Formula; Space group; Case; Theory; Remark; Atomic volume [Å³ per atom]; expt.
CuH2N; P-421m; -; LDA; doubtful: it relaxed to a cell whose proportions differ from the given one's by over 8%; 7; -
Zr2Co2NiPd; C2/m; -; HISS; -; 14; -
Fe2P2Y; I4/mmm; -; HSE06; -; 13; -
Ti6PdSn; Pm-3; -; r2SCAN; -; 17; -
CrSe2Ti; P-31m; -; PBEsol; doubtful; 17; -
YZn2; P-62m; -; SCAN+rVV10; -; 19; -
ZnCd3SSeTe2; Cm; -; revPBE0; -; 30; -
B20 NiSi; P213; -; SCAN+rVV10; -; 11; NiSi (Pnma): volume 12.15 Å³/atom (diffraction)
ordered PtSi0.5Ge1.5; Pn-3m; -; SevenNet-l3i5 (machine-learned potential); -; 18; -
CaIrLa; P3m1; -; PBEsol; -; 32; -
CaN2Sn2; R-3m; -; SevenNet-l3i5+D3(BJ) (machine-learned potential); doubtful: it relaxed to a cell whose proportions differ from the given one's by over 8%; 16; -
TiNbVW; F-43m; -0.75% biaxial strain in the (001) plane; PBEsol; -; 15; -